Computed values

cubic perovskite RbZnF3 [Pm-3m], +1.5% shear strain between [110] and [001]
functional: PBE
calculated band gap Eg: 3.7 eV

K2 S1 [P63/mmc, no. 194]
functional: HSE06
calculated band gap Eg: 3.3 eV

Bi1 Ca1 Mn2 Sb1 [P3m1, no. 156], +0.8% strain applied along the [11-20] axis
functional: PBEsol
calculated band gap Eg: 0.0 eV

rhombohedral BaTiO3
functional: GW (G0W0 from LDA)
calculated band gap Eg: 4.0 eV
observed: BaTiO3 (tetragonal, P4mm): band gap = 3.3 eV

In1 N3 Y2 [P-3m1, no. 164], at the lattice parameters of Sc2InN3
functional: HSE06
calculated band gap Eg: 2.1 eV

N3 Nb2 Ta1 [Amm2, no. 38], +4.5% strain along the [010] axis, no transverse cell relaxation
functional: PBEsol
calculated band gap Eg: 0.0 eV

GaN, sheet
functional: HSE06@PBE
calculated band gap Eg: 3.4 eV

Ba1 O9 Pb2 Sn3 [P4/mmm, no. 123]
functional: r2SCAN+rVV10
calculated band gap Eg: 2.0 eV

Al4 As1 P3 [Amm2, no. 38]
functional: HSE06@PBE
remark: doubtful: the step to a band edge, which was taken from another method's bands, may not hold here
calculated band gap Eg: 2.1 eV

Mo1 Nb1 Ru2 [P4/mmm, no. 123], biaxial ε∥ = +1.5%, (100) plane
functional: MS2
calculated band gap Eg: 0.0 eV

InGaO3 [R-3]
functional: PBE0@PBE
calculated band gap Eg: 3.7 eV
observed: InGaO3 (β-Ga2O3 type, C2/m): band gap = 3.3 eV (approximate)

Ag2 In2 Sn1 [Cm, no. 8]
functional: LDA
calculated band gap Eg: 0.0 eV

TiPtPd2Ge2 [P2/m], on the lattice of ZrPtPd2Ge2
functional: PBEsol
calculated band gap Eg: 0.0 eV

Co1 Ni1 Si2 W8 [P422, no. 89], biaxial ε∥ = -4.5%, (001) plane
functional: optB88-vdW
calculated band gap Eg: 0.0 eV

Na1 Sb1 Te2 [R-3m, no. 166], +3.6% strain applied along the [0001] axis
functional: PBE+D3(BJ)
calculated band gap Eg: 0.8 eV
observed: unstrained Na1 Sb1 Te2 (alloy, Fm-3m): band gap = 0.47 eV

Mo1 S2 Te2 W1 [P3m1, no. 156], -1.6% strain applied along the [1-100] axis
functional: HSE06@PBE
calculated band gap Eg: 0.7 eV